Calculated properties

Li5TaO5 (space group C2/m), Nb substituting for Ta, 1 in 6 by DFT-PBEsol => calculated largest spacing between adjacent energy levels near the Fermi level 3.546 eV, calculated energy separation between the highest filled and lowest empty states 3.546 eV
Ba3N (space group P-31m, trigonal), neutral vacant Ba site, 24-atom supercell by DFT (LDA) => DOS near EF (about ±0.4 eV) 0.645 states/eV per atom
InGaAlAs3 (space group Pm), neutral As vacancy (site 2 of 6), 24-atom cell, from the pure elements by MACE-MPA-0 (machine-learned potential) => formation energy 2.6 eV
ZrTiSn2S8, 2D form by r2SCAN+rVV10 => electron affinity 6.3 eV
ordered NbAs0.5P0.5(100) surface (space group Imm2, orthorhombic), 6.7 Å thick film by DFT-PBE => electron work function 4.6 eV
TiW2ReS8 (space group Pmm2, orthorhombic) by PBE+D3(BJ) => DOS near EF (about ±0.4 eV) 0.401 states/eV per atom
C54 TiSi2 (space group Fddd), (001) surface, 10.6 Å film by DFT-PBEsol => electron work function 3.8 eV [observed: TiSi2 (Fddd): work function = 4.53 eV (photoemission in ultrahigh vacuum)]
GeSiP2 (space group Cm), sheet, 1 layer by PBE+D3(BJ) => ionization energy 5.7 eV